Computed values

| Formula | Space group | System | Method | Remark | Result | expt. |
|---|---|---|---|---|---|---|
| Ga1 Li1 Te2 | P3m1 | - | WC | - | density of states within about 0.2 eV of the Fermi energy 0.261 states/eV per atom; mean magnitude of the group velocity on the Fermi surface 3.697 10⁵ m/s | - |
| P2 W1 | Cmc21 | -2% biaxial strain in the (001) plane | DFT (PBEsol) | - | density of states within about 0.2 eV of the Fermi energy 0.164 states/eV per atom; energy relative to the unstrained structure 15.56 meV atom⁻¹; average in-plane stress (σxx + σyy)/2 (tensile > 0) -8.837 GPa | - |
| Br1 Cl3 K1 Na2 Tl1 | Pm | - | HSE06 hybrid DFT | - | density ρ 3.430 g/cm³; mean nearest-neighbor separation 2.964 Å; cell parameter a 7.436 Å; cell length b 4.297 Å; cell length c 7.615 Å; ∠(a, c) of the conventional cell 108.9 ° | - |
| C2 Ge1 Pb2 Sn1 | P3m1 | - | DFT-LDA | - | density of states within about 0.2 eV of the Fermi energy 0.422 states/eV per atom | - |
| Ba2 H2 I2 O1 S1 | Cm | - | vdW-DF2 | - | me* 0.96 m_e | - |
| Ca1 Hg1 Na1 Sb1 | F-43m | - | PET-OMAD-S (machine-learned potential) | - | ΔEf -0.63 eV atom⁻¹ | - |
| YHBr2 | P63/mmc | - | LDA+U | - | calculated electronic band gap 3.22 eV | - |
| Co4Rh | I4/m | +2% biaxial strain in the (001) plane, other dimensions held | DFT (PBEsol) | - | lowest zone-center optical phonon frequency (negative if imaginary) 152.7 cm-1 | - |
| Al2 Cu4 Hf1 Zn1 | P4/mmm | - | DFT-LDA | - | V/N 13.3 Å3/atom | - |
| Mn1 Nb2 Zr1 | Immm | - | MACE-MPA-0 (machine-learned potential) | - | lowest zone-center optical phonon frequency (negative if imaginary) 110.7 cm-1 | - |
| Bi2 Ca1 Hf1 O6 | R3 | - | r2SCAN meta-GGA | - | calculated electronic band gap 3.60 eV | - |
| Ba1 Li2 O4 Ti1 | I-42m | - | r2SCAN meta-GGA | - | lowest zone-center optical phonon frequency (negative if imaginary) 140.5 cm-1 | - |
| Al1 H1 I1 | Immm | - | r2SCAN meta-GGA | doubtful: it relaxed to a cell whose proportions differ from the given one's by over 8%; without LO-TO splitting | highest optical phonon frequency at Γ 4395 cm-1 | - |
| Cl4 Cu2 Zn1 | P-42m | on the lattice of Cu2ZnBr4 | OFR2 | - | calculated Eg^dir 1.152 eV | - |
| Sc3GeSe2 | Immm | +3% uniaxial strain along [100] | DFT (PBEsol) | - | density of states within about 0.2 eV of the Fermi energy 0.335 states/eV per atom; energy relative to the unstrained structure 6.308 meV atom⁻¹; uniaxial tensile stress (negative in compression) 3.324 GPa | - |
| Ce1 Mn1 Si1 | P4/nmm | - | HSEsol | - | density of states within about 0.4 eV of the Fermi energy 0.711 states/eV per atom | - |
| F6 Mn1 Ti1 | Fm-3m | +2% uniaxial strain along [111], other dimensions held | DD-RSH-CAM | - | calculated electronic band gap 8.62 eV | - |
| Be | P63/mmc | +1.8% shear strain between [0001] and [11-20] | PBEsol+D3(BJ) | - | density of states within about 0.2 eV of the Fermi energy 0.068 states/eV per atom; direction-averaged ωp 5.801 eV; product of resistivity and electron mean free path, averaged over directions 18.68 10⁻¹⁶ Ω m²; energy relative to the unstrained structure 1.427 meV atom⁻¹; shear stress component 3.369 GPa | - |
| Ba2 Ca1 Sr1 | Cmm2 | - | optB88-vdW | - | ΔEf 0.02 eV atom⁻¹ | - |
| Cr1 Ir6 Mo2 Zn3 | Cmmm | - | r2SCAN meta-GGA | - | V/N 13.9 Å3/atom | - |
| Al2 B2 Mg1 O7 | R32 | - | SCAN | doubtful | hole effective mass (harmonic mean over directions) 3.703 m_e | - |
| Ag2GaAlS4 | I-4 | - | PET-OMAD-S (machine-learned potential) | without LO-TO splitting | highest optical phonon frequency at Γ 420 cm-1 | - |
| BiSCl | P3m1 | - | PET-MAD-S 1.6+D3(BJ) (machine-learned potential) | - | ΔEf -0.83 eV atom⁻¹ | BiSCl (Pnma): formation enthalpy = -208 kJ/mol (give or take 0.023, at 298 K, from decomposition pressures) |
| NiAs-type ScTe | - | +2% uniaxial strain along [1-100], other dimensions held | PET-MAD-S 1.6 (machine-learned potential) | without LO-TO splitting | highest optical phonon frequency at Γ 199 cm-1 | - |